DFT results

We ran DFT-r2SCAN on Au substituting for Ag in silver arsenate (Ag3AsO4) (space group R3c) (1 in 12) and found that its calculated widest gap near the Fermi level is 0.508 eV and its calculated gap between filled and empty levels is 0.508 eV. When undoped Ag3AsO4 (P-43n) is measured, the band gap is 1.6 eV (powder).
We ran DD-r2SCANH on a neutral Cr interstitial in AgTl2CrCl6 (space group C2/m) (30-atom cell) (remark: doubtful) and found that its calculated widest gap near the Fermi level is 0.932 eV.
When Cs4RbCuSb2 (space group R-3m) is calculated with DFT-HSE06, the calculated widest gap near the Fermi level is 1.284 eV and the calculated gap between filled and empty levels is 1.284 eV.
When I substituting for Se (site 2 of 2) in Cu2CdSnSSe3 (space group Cm) (1 in 12) is calculated with DFT-HSE06 (remark: doubtful), the calculated widest gap near the Fermi level is 0.463 eV.